[r2SCAN meta-GGA] PdMg2 [Pnma]: magnetic moment per atom = 0.00 μB/atom
[r2SCAN meta-GGA] Ti36Al20N21 [P3m1]: ΔHf = -1.31 eV atom⁻¹
[DD-r2SCANH] TiLi2S3 [Fddd]: smallest vertical gap relative to the band gap Eg, both from DD-r2SCANH = 0.00 eV
[r2SCAN meta-GGA] WTeO6 [R-3]: ΔHf = -1.60 eV atom⁻¹
[r2SCAN+rVV10] ThBeO3 [P21/m]: V/N = 12.2 Å³/atom
[r2SCAN meta-GGA] B2 RuSc [Pm-3m]: V/N = 16.3 Å³/atom [observed: volume 16.43 Å³/atom (diffraction)]
[r2SCAN+rVV10] vulcanite CuTe [Pmmn]: theoretical density = 6.99 g cm⁻³, cohesion energy = 3.39 eV atom⁻¹, density of states at the Fermi energy = 0.355 per eV per atom [observed: density 7.09 g/cm³ (orthorhombic, 298 K), cohesive energy 578 kJ/mol (heats of formation)]
[HSE06 hybrid DFT] Na2TiWO6 [P31c]: optical dielectric constant = 3.65, min. optical phonon freq. (Γ point) = 42 cm^-1, highest phonon frequency at Γ with the non-analytical term correction = 840 cm^-1
[r2SCAN, of the electrons alone, at long wavelengths] V2O5 [C2]: refractive index n = 2.620, double refraction = 0.029 [observed: V2O5 (Pmmn): refractive index 2.42]
[r2SCAN+rVV10] BaSi3 [P21/m]: V/N = 24.1 Å³/atom
[r2SCAN+rVV10] AgCsTe [P63/mmc]: electron band mass = 0.13 m0
[r2SCAN+rVV10] LaGeBr [P4/nmm]: ΔHf = -1.45 eV atom⁻¹